DFT results

| Crystal | Space group | Case | Method | Remark | Cell volume per atom [Å³ per atom] | expt. |
|---|---|---|---|---|---|---|
| TiW₄C₅ | Amm2 | - | r²SCAN+SOC | - | 10.5 | - |
| YVIr2Al | I-4m2 | - | DFT (r2SCAN) | - | 17.8 | - |
| AgRhGeS4 | Imma | - | DFT-PBEsol | - | 18.3 | - |
| AuK₃C₄N₄ | R3c | - | r²SCAN0 | - | 20.1 | - |
| GaPt₂Y₃ | P4/mmm | - | rev-vdW-DF2 | - | 21.7 | - |
| HfY₂P₃ | I4/mmm | - | MACE-MPA-0 (machine-learned potential) | - | 20.9 | - |
| Ga₂Al₃PBi₄ | R3m | - | PET-OMat-S (machine-learned potential) | - | 30.8 | - |
| MgScInSi | Pmmm | - | AM05 | - | 19.0 | - |
| PtTa₂Zr₂ | I4/mmm | - | DFT (LDA) | - | 18.2 | - |
| Al₂Ga₂As₃Sb | Cmm2 | +1% strain applied along the [010] axis | DFT (r2SCAN) | - | 24.5 | - |
| Mo2Rh3Ag3 | Amm2 | - | DFT (r2SCAN) | - | 15.4 | - |
| AgIr₃Ru₂ | P4/mmm | - | DFT (r2SCAN) | - | 14.5 | - |
| AlHg₂CuS₄ | I4̄ | - | DFT (r2SCAN) | - | 21.8 | - |
| In₂AgAuNi | P3m1 | - | hybrid DFT (HSE06) | - | 19.2 | - |
| B₄N₂AsP | Pm | at 4.5 gigapascals | SevenNet-0 (machine-learned potential) | doubtful: it relaxed to a cell whose proportions differ from the given one's by over 8% | 8.7 | - |
| hexagonal ZnSe | - | - | PET-OMAD-S (machine-learned potential) | - | 22.4 | volume 22.39 Å³/atom (diffraction) |
| double perovskite Sr2AlTaO6 | Fm-3m | - | PET-MAD-S 1.6 (machine-learned potential) | - | 11.8 | - |
| Pb₇S₂Se₃Te₂ | R3m | - | DFT-PBEsol | - | 37.3 | - |
| rhombohedral FeBiO₃ | - | biaxially strained by -3% in the (0001) plane | PBEsol0 | - | 11.7 | unstrained FeBiO3 (R3c): volume 12.40 Å³/atom (10 K, diffraction) |
| ordered Si₀.₅Ge₀.₅ | P3m1 | - | hybrid DFT (HSE06) | - | 21.4 | - |
| TaPb₂ScO₆ | Amm2 | - | AM05 | - | 13.6 | - |
| Pb4SSe2Te | P2/m | +1.6% biaxial strain in the (001) plane | DFT-PBEsol | - | 29.4 | - |
| GaIn₃AsSb₃ | R3m | - | DFT (r2SCAN) | - | 31.9 | - |
| RuSrP | P4/nmm | biaxially strained by -0.8% in the (001) plane | DFT-PBEsol | - | 23.2 | - |
| chalcopyrite ZnSiAs₂ | - | at 2 gigapascals | vdW-DF3-opt2 | - | 21.3 | - |
| In2NSb | Pmc21 | - | MACE-MPA-0 (machine-learned potential) | - | 24.2 | - |
| YLiTe₂ | P4/mmm | - | DFT (r2SCAN) | - | 28.8 | - |
| RhPdZnGa | F-43m | - | MACE-MPA-0 (machine-learned potential) | - | 14.2 | - |
| AlPt₆Ta | P4/mmm | - | MACE-MPA-0 (machine-learned potential) | - | 15.4 | - |
| HfSc₂N₃ | Immm | - | r²SCAN+SOC | - | 11.4 | - |
| Zn₂NI | P6₃/mmc | at 0.5 gigapascals | DFT-PBEsol | - | 16.0 | - |
| Ta3NbPd4 | I4/mmm | - | DFT (r2SCAN) | - | 16.1 | - |